- 2H-tungsten diselenide, +3% uniaxial strain along [11-20]: GFN1-xTB (tight binding) mean atomic volume 19 Å3/atom [measured: unstrained WSe2 (P63/mmc): volume = 20.26 Å³/atom (diffraction)]
- SnO2 (tin dioxide) in P6_222, no. 180: SevenNet-l3i5+D3(BJ) (machine-learned potential) mean atomic volume 23 Å3/atom [measured: SnO2 (P42/mnm): volume = 11.97 Å³/atom (diffraction)]
- α-cesium chloride, +0.5% biaxial strain in the (111) plane: PW91 mean atomic volume 37 Å3/atom [measured: unstrained CsCl (Pm-3m): volume = 35.04 Å³/atom (diffraction)]
- AlGa3N6Sc2 in P2/m, no. 10: LDA mean atomic volume 10 Å3/atom